DFT results

MS2 run on ZnHgTe2 (#156) (remark: doubtful: it includes the strain energy of another functional's geometry) finished: heat of formation = -0.25 eV atom⁻¹
HSE run on AgLaKFrCl6 (#216) finished: heat of formation = -1.96 eV atom⁻¹
LDA run on Ga2BeSiN4 (#121) (remark: doubtful: it includes the strain energy of another functional's geometry) finished: heat of formation = -1.06 eV atom⁻¹
LDA run on Pd3Ru (#221) (remark: doubtful: it includes the strain energy of another functional's geometry) finished: heat of formation = 0.23 eV atom⁻¹
LDA run on Ge2BiO3 (C2/m) (remark: doubtful: it includes the strain energy of another functional's geometry) finished: heat of formation = -1.23 eV atom⁻¹
PET-OMat-S (machine-learned potential) run on Nb4W5Mo (P4/mmm) finished: heat of formation = -0.03 eV atom⁻¹
GGA-PBEsol run on Al3B5N5As3 (#156) finished: heat of formation = -0.32 eV atom⁻¹
GGA-PBEsol run on NbSTe (Imma) finished: heat of formation = -0.47 eV atom⁻¹
SCAN+rVV10 run on BiBa2Br (#166) finished: heat of formation = -1.72 eV atom⁻¹
GGA-PBEsol run on Ca4AgSnN2 (Amm2) finished: heat of formation = -0.76 eV atom⁻¹
r²SCAN run on PtGe (#194) finished: heat of formation = -0.45 eV atom⁻¹; vs expt.: PtGe (Pnma): formation enthalpy -91 kJ/mol (by direct synthesis calorimetry)
RPA@PBEsol run on D022 Ni3Nb (remark: doubtful: it includes the strain energy of another functional's geometry) finished: heat of formation = -0.28 eV atom⁻¹; vs expt.: Ni3Nb (δ): formation enthalpy -130 kJ/mol, or -0.33 eV/atom
SG4 run on Al2Ta5C3 (#166) (remark: doubtful: it includes the strain energy of another functional's geometry) finished: heat of formation = -0.62 eV atom⁻¹
HSE run on Zn6HgSe7 (#160) finished: heat of formation = -0.78 eV atom⁻¹
MS-PBEl run on MoCaO4 (#125) (remark: doubtful: it includes the strain energy of another functional's geometry) finished: heat of formation = -2.44 eV atom⁻¹; vs expt.: MoCaO4 (I41/a): formation enthalpy -369.5 kcal/mol (298 K)
SevenNet-l3i5 (machine-learned potential) run on PbInScI6 (#149) finished: heat of formation = -1.00 eV atom⁻¹
r2SCAN+D3(BJ) run on SnMg2GeS6 (#146) finished: heat of formation = -0.92 eV atom⁻¹
r²SCAN run on Sb4MnSe8 (#166) finished: heat of formation = -0.30 eV atom⁻¹
GGA-PBEsol run on RhScSi (#62) finished: heat of formation = -1.16 eV atom⁻¹
PET-OMat-S (machine-learned potential) run on Hf5Cd3 (P4/mmm) finished: heat of formation = -0.06 eV atom⁻¹
LDA run on Nb2VHfN2 (#38) (remark: doubtful: it includes the strain energy of another functional's geometry) finished: heat of formation = -1.33 eV atom⁻¹
r²SCAN run on In4AgPd3Ca2 (#115) finished: heat of formation = -0.56 eV atom⁻¹
HSE run on BiAl3Te2 (#139) (remark: doubtful: it includes the strain energy of another functional's geometry) finished: heat of formation = -0.14 eV atom⁻¹
GGA-PBEsol run on Al4CuPt2 (#166) finished: heat of formation = -0.78 eV atom⁻¹
BEEF-vdW run on In2Ni2Mg3 (#166) finished: heat of formation = -0.15 eV atom⁻¹
PET-OMat-S (machine-learned potential) run on WS3 (#2) (remark: doubtful: it includes the strain energy of another functional's geometry) finished: heat of formation = -0.34 eV atom⁻¹
OFR2 run on Ga2InY2P5 (#107) finished: heat of formation = -0.65 eV atom⁻¹
PET-MAD-S 1.6 (machine-learned potential) run on SnGa4Se8 (#160) finished: heat of formation = -0.52 eV atom⁻¹
r²SCAN run on Zr2Hf3N5 (#12) finished: heat of formation = -2.00 eV atom⁻¹
GGA-PBEsol run on Fe2La2SiGe3 (#1) finished: heat of formation = -0.65 eV atom⁻¹
GGA-PBEsol run on InScSe2 (#164) finished: heat of formation = -1.15 eV atom⁻¹
TM run on CrPt4Ni3 (I4/mmm) (remark: doubtful: it includes the strain energy of another functional's geometry) finished: heat of formation = -0.15 eV atom⁻¹